According to PBE, TiTa2NbRu4 (space group Cmmm) has a first-shell Ru bond distance (max.) of 3.307 Å. According to PBEsol, tetragonal ordered GaP0.5Sb0.5 (space group P-4m2, No. 115) (+0.5% biaxial strain parallel to (001)) has a softest optical mode frequency at q = 0 (negative if unstable) of 66.31 1/cm. At the GFN1-xTB (tight binding) level, tetragonal ordered Si0.5Ge0.25Sn0.25 (space group P-4m2, No. 115) shows an average volume per atom of 25 Å³/atom. At the WC level, trigonal PbSiCSn (space group P3m1, No. 156) (at the lattice parameters of GeSiCSn) shows a DOS within ~0.4 eV of EF of 0.345 states/eV per atom. According to PBEsol, tetragonal Sr4MoFe3O12 (space group P4/mmm, No. 123) (-3% [100] uniaxial strain) has a c lattice constant of 7.805 Å, a ρ of 5.929 g/cm3, a mean nearest-neighbour (NN) spacing of 2.053 Å, a minimum distance from Mo to its nearest neighbors of 1.899 Å, a first-shell Mo bond distance (max.) of 1.919 Å and a mean transverse strain ε_trans of 0.839 %. According to MACE-MPA-0 (machine-learned potential), cubic ordered Cd0.5Zn0.5In2O4 (space group F-43m, No. 216) (remark: without LO-TO splitting) has a highest optical phonon frequency at Γ of 596 1/cm. According to PBEsol, TiSO5 (space group Pnma) (+0.8% biaxial strain in the (001) plane) has a calculated electronic band gap of 2.2 eV. At the LDA level, CoCu4O5 (space group P3m1) (remark: doubtful: it includes the strain energy of another functional's geometry) shows an E_f of -0.7 eV per atom. According to r2SCAN, trigonal PbMo5Ge6 (space group P3m1, No. 156) has a DOS within ~0.4 eV of EF of 0.547 states/eV per atom. At the PBEsol level, tetragonal TaRuCo2 (space group P4/mmm, No. 123) (+4.5% [001]/[110] shear strain) shows a DOS within ~0.2 eV of EF of 1.083 states/eV per atom and a Fermi velocity averaged over the Fermi surface of 3.096 10⁵ m/s. At the GLLB-SC level, Sr2OCl2 (space group Cmmm) shows a calculated direct band gap of 7.484 eV. According to RPBE, MgZnF4 (space group Cmmm) has a Hill shear modulus of 41.57 GPa and an E_VRH of 107.9 GPa. At the PBE level, orthorhombic CuGaAsCl (space group I212121, No. 24) (8 GPa) shows an average volume per atom of 20 Å³/atom. According to AM05, rhombohedral LuYAl2O6 (space group R32, No. 155) (+2% biaxial strain parallel to (0001)) has a calculated electronic band gap of 4.8 eV. At the PBE level, rhombohedral HfSi6C7 (space group R3m, No. 160) shows a calculated direct band gap of 1.401 eV. At the HSE06@PBE level, tetragonal Li2SrSnS4 (space group I-42m, No. 121) (3 GPa) shows a calculated electronic band gap of 3.6 eV. In experiments on Li2SrSnS4 (I-42m) at ambient pressure, the band gap is 3.1 eV (powder, optical absorption edge). According to PBEsol, triclinic Ba2LaRuO6 (space group P-1, No. 2) (+2% [100] uniaxial strain) has an average volume per atom of 15 Å³/atom. In experiments on unstrained Ba2LaRuO6 (P-1), the volume is 15.59 Å³/atom (diffraction). At the LDA level, trigonal elemental selenium (space group P3121, No. 152) (4.5 GPa) shows an average volume per atom of 22 Å³/atom. Experiment gives Se (P3121) at ambient pressure a volume of 26.10 Å³/atom (diffraction). At the LDA level, Cr2OSCl2 (space group Pmm2) shows an E_f of -1.3 eV per atom. According to PBEsol, a sheet of WMo2S4TeSe (+3% biaxial strain in its plane) (remark: doubtful) has a CBM depth below vacuum of 4.1 eV. According to PBE, tetragonal Ba3Hf2SnO9 (space group P4/mmm, No. 123) has an electron band mass of 0.42 m₀. According to r2SCAN, monoclinic CdSnSi2O6 (space group C2/c, No. 15) (+2.4% biaxial strain parallel to (001)) has a length of lattice vector a of 10.92 Å, a lattice parameter b of 9.409 Å, a c lattice constant of 5.396 Å, a ρ of 4.779 g/cm3, a mean nearest-neighbour (NN) spacing of 1.753 Å and a minimum distance from Cd to its nearest neighbors of 2.240 Å. At the PET-OMat-S (machine-learned potential) level, epsilon-titanium dihydride (space group I4/mmm, No. 139) (+0.5% biaxial strain parallel to (110)) shows an energy difference ΔE with respect to the unstrained lattice of 0.022 meV atom⁻¹ and an average in-plane stress (σxx + σyy)/2 (tensile > 0) of 0.115 GPa. At the PBE level, tetragonal ordered PbHf0.5Ti0.5O3 (space group P4mm, No. 99) (remark: doubtful) shows a ⟨d⟩ from the Hf site to its 5 NNs of 2.039 Å.